{"compound": "Pr2O2S", "space_group": "P-3m1", "system": "+1.5% biaxial strain in the (11-20) plane", "method": "DFT-HSE06", "net spin moment [Bohr magnetons per atom]": 0.8}
{"compound": "VMnFeGa", "space_group": "P-43m", "method": "DFT (LDA)", "remark": "doubtful: the result may owe much to the strain of another method's geometry", "net spin moment [Bohr magnetons per atom]": 0.2, "measured": "VMnFeGa (alloy, disordered L2_1-type Heusler, Fe/Mn mixed 50:50, Fm-3m): saturation moment per atom 0.23 μB (5 K, isothermal magnetization)"}
{"compound": "CoPd5", "space_group": "Cmmm, #65", "system": "under 7.5 GPa pressure", "method": "TPSS", "remark": "doubtful: the cells may be in different spin or electronic states, so their differences needn't come from the stated change", "net spin moment [Bohr magnetons per atom]": 0.6}
{"compound": "SrMnP", "space_group": "P4/nmm", "method": "DFT-PBEsol", "net spin moment [Bohr magnetons per atom]": 0.5}
{"compound": "Hf5Fe4Ga", "space_group": "P4/mmm, #123", "method": "DFT-PBEsol", "net spin moment [Bohr magnetons per atom]": 0.1}
{"compound": "Co6CuAg", "space_group": "Pmm2, #25", "system": "under 2.5 GPa pressure", "method": "DFT-r2SCAN", "net spin moment [Bohr magnetons per atom]": 1.4}
{"compound": "LaYMnRh2", "space_group": "Pmmn", "method": "DFT-r2SCAN", "net spin moment [Bohr magnetons per atom]": 0.8}
{"compound": "Nb2MnPt9", "space_group": "P4/mmm, #123", "method": "DFT-r2SCAN", "net spin moment [Bohr magnetons per atom]": 0.4}
{"compound": "CrTi5MoN7", "space_group": "R3m, #160", "system": "with the lattice vectors of CrTi5HfN7", "method": "DFT-PBEsol", "net spin moment [Bohr magnetons per atom]": 0.1}
{"compound": "Ta2MnAu9", "space_group": "P4/mmm, #123", "method": "DFT-PBEsol", "remark": "doubtful", "net spin moment [Bohr magnetons per atom]": 0.4}
{"compound": "MnI3", "space_group": "P63/mcm", "system": "spins up-down-up-down", "method": "DFT-HSE06", "net spin moment [Bohr magnetons per atom]": 0.0}
{"compound": "RhSeSO8", "space_group": "Cm, #8", "system": "under 4 GPa pressure", "method": "r²SCAN+D3(BJ)", "net spin moment [Bohr magnetons per atom]": 0.1}
{"compound": "GdRhP", "space_group": "I4_1md, #109", "method": "DFT-PBEsol", "net spin moment [Bohr magnetons per atom]": 2.3}
{"compound": "K2UF6", "space_group": "P-62m, #189", "method": "DFT-HSE06", "net spin moment [Bohr magnetons per atom]": 0.2}
{"compound": "NiO", "space_group": "I4/mmm", "system": "spins up-up-down", "method": "DFT (LDA)", "net spin moment [Bohr magnetons per atom]": 0.3}
{"compound": "Ni5B2", "space_group": "Cmmm", "method": "rVV10", "net spin moment [Bohr magnetons per atom]": 0.2}
{"compound": "LaNiO6Cl", "space_group": "P312", "method": "LDA+U", "remark": "not the ground state", "net spin moment [Bohr magnetons per atom]": 0.2}
{"compound": "MnPtPdNi", "space_group": "P2/m, #10", "method": "WC", "net spin moment [Bohr magnetons per atom]": 1.3}
{"compound": "CrRuIrGa", "space_group": "R3m, #160", "system": "+2% uniaxial deformation along [1-100]", "method": "DFT-HSE06", "net spin moment [Bohr magnetons per atom]": 0.0}
{"compound": "PtPdNi3", "space_group": "Imm2, #44", "method": "DFT-PBEsol", "net spin moment [Bohr magnetons per atom]": 0.5}
{"compound": "Mn2GeI6", "space_group": "P-31m, #162", "method": "DFT-HSE06", "net spin moment [Bohr magnetons per atom]": 1.1}
{"compound": "Sr2TiRuO6", "space_group": "I4/mmm, #139", "method": "DFT-PBEsol", "net spin moment [Bohr magnetons per atom]": 0.2}
{"compound": "TaFeTe2", "space_group": "P3m1, #156", "system": "120-degree spiral spin configuration", "method": "r²SCAN+D3(BJ)", "net spin moment [Bohr magnetons per atom]": 0.0}
{"compound": "2H-VTe2", "system": "with the lattice vectors of TaTe2", "method": "HSE06+D3(BJ)", "net spin moment [Bohr magnetons per atom]": 0.3}